Computed values

[rev-vdW-DF2] Nb2Pd (Fmmm), +1% biaxial strain in the (100) plane: density of states within about 0.2 eV of the Fermi energy = 0.737 states/eV per atom, Fermi-surface average of vF = 5.034 10⁵ m/s, E(ε) − E(0) = 1.815 meV/atom, average of the two in-plane principal stresses (tension taken as positive) = 1.576 GPa
[MS1] β-Sn (I41/amd): volume = 27.0 A^3/atom; vs lab value: volume 27.06 Å³/atom (298 K, diffraction)
[HSE06] MgZn3W4O16 (P2, #3): calculated smallest valence-to-conduction band gap at the same k-point = 4.551 eV
[PBEsol] wolframite NiWO4, +1.5% biaxial strain parallel to (010) (remark: not the ground state; without LO-TO splitting): highest phonon wavenumber at q = 0 (without LO–TO splitting) = 817 cm-1; vs lab value: unstrained NiWO4 (monoclinic wolframite, P2/c): highest zone-centre phonon 892 cm⁻¹ (single crystal, 300 K, polarized Raman scattering)
[PET-MAD-S 1.6 (machine-learned potential)] HfPdGeSi (Pmn21): G_Hill = 21.28 GPa, Hill Young's modulus EH = 60.34 GPa, νH = 0.418, polycrystalline longitudinal elastic wave velocity vl = 4.036 km/s, transverse acoustic velocity vT in polycrystalline form = 1.517 km/s, Debye characteristic temperature from elastic data = 198.1 K
[HSE06] Cd3SnSe4 (I-42m, #121): calculated band gap Eg = 1.59 eV
[BEEF-vdW] BaPdAlSi2 (I-4m2, #119): E_form = -0.50 eV/atom
[r2SCAN] Au3Tl2InO6 (C2/m, #12): mass per unit volume = 10.62 g/cc, average nearest-neighbour interatomic distance = 2.086 Å, lattice parameter along the a axis = 5.927 Å, b lattice parameter = 10.27 Å, cell parameter along the c axis = 6.531 Å, ∠(a, c) of the conventional cell = 107.7 °